When bulk RhBi2 (phase not stated) is measured, the band gap is 0 eV (a metal, no gap). When RhBi$_2$(010) (space group P2$_1$/c) (13.6 Å thin film) is calculated with PBEsol, the theoretical bandgap energy is 0.00 eV.
We ran HSE06 on KAg$_2$SbSe$_4$(100) (space group I-42m) (10.5 Å thin film) (remark: doubtful: the cells may differ in a second way, such as a distortion that only some of them made, so their differences needn't come from the stated change) and found that its theoretical bandgap energy is 1.67 eV.
Measurements on bulk HfZr2 (phase not stated) find a band gap of 0 eV (a metal, no gap). We ran r2SCAN on HfZr$_2$(10-10) (space group P6/mmm) (8.6 Å thin film) and found that its theoretical bandgap energy is 0.00 eV.
We ran N12-SX on NaBeP(100) (space group P4/nmm) (11.2 Å thin film) and found that its theoretical bandgap energy is 2.07 eV.
We ran r2SCAN on a (110) film of NbMo (about 9 Å thick, with W for the outermost Nb) and found that its theoretical bandgap energy is 0.00 eV.
As measured, bulk Mn3P (I-4) has a band gap of 0 eV (a metal, no gap). When Mn$_3$P(100) (space group I-4) (8.8 Å thin film) is calculated with HSE06, the theoretical bandgap energy is 0.00 eV.
We ran HSE06 on Sr$_2$Pd$_3$Au$_3$Ga$_2$ (space group C2/m) and found that its theoretical bandgap energy is 0.00 eV.
We ran PBEsol on CsPdO$_6$I(11-20) (space group P312) (10.3 Å thin film) and found that its theoretical bandgap energy is 0.31 eV.